| Compound | Space group | System | Theory | Remark | Result | experimental value |
|---|---|---|---|---|---|---|
| L21 ZrCu₂In | - | - | r²SCAN | - | density of states within about 0.2 eV of the Fermi level 0.315 states/eV per atom; mean Fermi velocity 7.310 10⁵ m/s | - |
| Mn₂CoAl | P4mm, No. 99 | - | GGA-PBEsol | doubtful | bulk modulus 192 GPa | - |
| Ti₂TaVC₄ | P2/m, No. 10 | - | GGA-PBEsol | - | formation energy -0.79 eV per atom | - |
| NiPtCu₈ | P4/m, No. 83 | - | BEEF-vdW | - | volume 12.6 Å³ per atom | - |
| GdScO2 | R-3m | at 4 GPa | GGA-PBEsol | without LO-TO splitting | highest zone-center phonon 641 cm⁻¹ | - |
| 3R-MoS2 | R3m | +1.5% uniaxial strain along [11-20] | B3LYP | - | calculated band gap 1.83 eV | - |
| GeSi₂C₃ | P3m1, No. 156 | keeping the TiSi₂C₃ lattice | HSE | - | calculated smallest direct gap 4.032 eV | - |
| ordered PbSe₀.₅S₀.₂₅Te₀.₂₅ | Cm, No. 8 | uniaxially strained by +2% along [001], zero transverse strain | r²SCAN | - | energy relative to the unstrained cell 1.534 meV/atom; uniaxial stress, positive in tension 0.778 GPa | - |
| NaTlSSe | I212121 | - | BLYP | doubtful: it relaxed to a cell whose proportions differ from the given one's by over 8% | electron effective mass 0.23 electron masses | - |
| CaBiS2Br | C2/m | - | RS-DDH+SOC | - | calculated band gap 2.56 eV | - |
| aluminum niobate | P2/c, No. 13 | under biaxial strain of +2% in the (100) plane, other dimensions fixed | SCAN0 | - | calculated band gap 5.71 eV | - |
| Hf₂SnS₃Se₃ | P3m1, No. 156 | biaxially strained by -3% in the (0001) plane | vdW-DF-C09 | - | calculated band gap 0.00 eV | - |
| HfCu₃Se₂S₂ | Cmm2, No. 35 | - | PET-MAD-S 1.6 (machine-learned potential) | - | formation energy -0.68 eV per atom | - |
| WTiSi₃C₅ | P3m1, No. 156 | -2.4% uniaxial strain parallel to [112̄0] | HSE | doubtful: the cells may differ in a second way, such as a distortion that only some of them made, so their differences needn't come from the stated change | density of states within about 0.2 eV of the Fermi level 0.133 states/eV per atom; energy relative to the unstrained cell 2.633 meV/atom; uniaxial stress, positive in tension -7.410 GPa | - |
| WC-type molybdenum mononitride | P6̄m2, No. 187 | [11̄00]–[112̄0] shear strain: +2.25% | PBEsol+DMFT | - | largest lasting moment of a d shell in the paramagnet 0.085 μB; largest instantaneous moment of a d shell 1.697 μB; mass enhancement of the quasiparticles 1.111 | - |
| ZnSnSeO₆ | P312, No. 149 | - | LDA | - | shear modulus (Hill average) 50.27 GPa; Young's modulus (Hill average) 136.0 GPa; elastic constant C11 311.7 GPa; elastic constant C12 165.6 GPa; elastic constant C13 77.51 GPa | - |
| chalcopyrite lithium thioindate | I4̄2d, No. 122 | - | r²SCAN | - | hole mass (harmonic mean over directions) 0.704 m_e | - |
| Na₂AgTlBr₅Cl | P1, No. 1 | - | r²SCAN | - | density 4.569 g/cm³; mean distance to the nearest neighbour 2.764 Å; lattice constant a 7.172 Å; lattice constant b 7.204 Å; lattice constant c 7.614 Å; mean distance from Cl to its 4 nearest neighbours 2.788 Å | - |
| ScZn3 | P63/mmc | - | r²SCAN | - | volume 16.1 Å³ per atom | - |
| Fr₂AgAsCl₆ | Fm3̄m, No. 225 | - | MS-B86bl | - | electron effective mass 0.34 electron masses | - |
| LiLuTe₂ | P3̄m1, No. 164 | - | rMS-RPBEl | - | volume 28.1 Å³ per atom | - |
| Ga₂S₂Se | Imm2, No. 44 | - | HISS | - | calculated band gap 2.11 eV | - |
| SrCa₄CdSe₆ | C2/m, No. 12 | biaxially strained by -2.4% in the (010) plane | GGA-PBEsol | - | lowest optical phonon at the zone centre (negative if imaginary) 51.95 cm⁻¹; mean electronic relative permittivity 6.432; long-wavelength refractive index (mean over directions) 2.536 | - |
| BaAgSn | P6̄m2, No. 187 | - | OFR2 | - | volume 30.1 Å³ per atom | - |
| Nb₃WMo₄ | P4/mmm, No. 123 | - | MACE-MPA-0 (machine-learned potential) | - | bulk modulus 280 GPa | - |
| wolframite-type magnesium molybdate | - | biaxially strained by -1.2% in the (001) plane | r2SCAN+rVV10 | - | volume 10.6 Å³ per atom | unstrained MgMoO4 (C2/m): volume = 13.23 Å³/atom (293 K, diffraction) |
| CaN₂Cl₂ | C2/m, No. 12 | biaxially strained by +1.6% in the (001) plane | MACE-MPA-0+D3(BJ) (machine-learned potential) | without LO-TO splitting | highest zone-center phonon 2394 cm⁻¹ | - |
| HfNiP | P6₃/mmc, No. 194 | - | PET-OMat-S (machine-learned potential) | - | volume 14.5 Å³ per atom | - |
| K3RbGe2As4 | Cm | +2% uniaxial strain along [100], other dimensions held | GGA-PBEsol | doubtful | static dielectric constant 12.6 | - |
| tungsten diboride | R3̄m, No. 166 | - | RPA@r2SCAN | - | formation energy -0.32 eV per atom | - |
| Ga₃Al₄P₆As | R3m, No. 160 | - | HSEsol+SOC | - | calculated smallest direct gap 2.189 eV | - |
| BN | F-43m | +3.6% uniaxial strain along [001] | AM05 | without LO-TO splitting | highest zone-center phonon 1028 cm⁻¹ | unstrained BN (zinc blende, F-43m): highest zone-centre phonon = 1055 cm⁻¹ (UV Raman) |